r²SCAN predicts that hexagonal Ti2SiGe [P-6m2, no. 187] (-0.8% biaxial strain parallel to (0001)) has a mean Fermi velocity of 3.952 10⁵ m/s, an energy relative to the unstrained cell of 1.021 meV/atom and a mean in-plane stress, positive in tension of -1.121 GPa.
GGA-PBE predicts that trigonal In2PAs [P3m1, no. 156] has a volume of 28.2 Å³ per atom.
LDA gives NiCu5 [C2/m] (-0.75% biaxial strain in the (001) plane) a density of states within about 0.2 eV of the Fermi level of 0.398 states/eV per atom, an energy relative to the unstrained cell of 1.418 meV/atom and a mean in-plane stress, positive in tension of -2.858 GPa.
LDA predicts that tetragonal Ba3Mo2O7 [I4/mmm, no. 139] (remark: doubtful: it includes the strain energy of another functional's geometry) has a formation energy of -2.85 eV per atom.
LDA predicts that monoclinic Sn4S2SeTe [Pm, no. 6] (-0.5% biaxial strain parallel to (001)) has an energy relative to the unstrained cell of 0.355 meV/atom and a mean in-plane stress, positive in tension of -0.448 GPa.
HSE gives a sheet of AlN an electron affinity of 2.08 eV.
HSE gives triclinic K2Li8TaNbO10 [P1, no. 1] (+0.8% biaxial strain parallel to (010)) a calculated smallest direct gap of 5.718 eV.
MACE-MPA-0 (machine-learned potential) gives hexagonal AgCo [P-6m2, no. 187] a formation energy of 0.45 eV per atom.
HSE06@PBE predicts that monoclinic Ge4SSe3 [Pm, no. 6] (ε_[010] = -0.75%, uniaxial) (remark: doubtful: the step to a band edge, which was taken from another method's bands, may not hold here) has a calculated band gap of 1.28 eV. In experiments on GeS0.25Se0.75 (alloy, Pnma), the band gap is 1.27 eV (nanostructure, diffuse reflectance).
vdW-DF-cx gives α-Si3N4 [P31c, no. 159] (+0.8% biaxial strain parallel to (0001)) (remark: doubtful: it includes the strain energy of another functional's geometry) an energy relative to the unstrained cell of -2.455 meV/atom.
LDA predicts that rhombohedral SbAlNP [R3m, no. 160] has a density of states within about 0.2 eV of the Fermi level of 0.225 states/eV per atom and a mean Fermi velocity of 12.92 10⁵ m/s.
revPBE predicts that tetragonal TiNi4As2 [P4_2/mnm, no. 136] has a density of states within about 0.4 eV of the Fermi level of 0.804 states/eV per atom.